Calculated properties

compound  space group  system  experiment  method  calculated energy band gap [eV]
ZrSe3  P21/m  -  optical gap = 1.25 eV (ZrSe3 type)  optB86b-vdW  0.36
V3ZrS5Te3  P3m1  on the lattice of Hf3ZrS5Te3  -  DFT-LDA  0.00
Ga2TeSe  P-6m2  -  GaTe0.5Se0.5 (alloy, monoclinic, C2/m): band gap = 1.8 eV (nanostructure, photoluminescence)  r²SCAN+D3(BJ)  0.63
ordered Mg₀.₅Zn₁.₅Ag  P6/mmm  at the lattice parameters of MgPd₂Zn₃  -  rev-vdW-DF2  0.00
SrZnO₂  R3̄m  -  SrZnO2 (Pnma): band gap = 3.95 eV (nanostructure, optical absorption edge)  DD-r²SCANH  5.09
Pb₃SnO₆  R3̄  -  -  M11  6.53
Ag₂TeBr₆  R3̄  at the lattice parameters of Ag₂TeCl₆  -  r2SCAN meta-GGA  1.97
ordered Mg₀.₅Zn₀.₂₅Cd₀.₂₅Te  Pm  -2.4% biaxial strain parallel to (001)  -  B1WC  2.41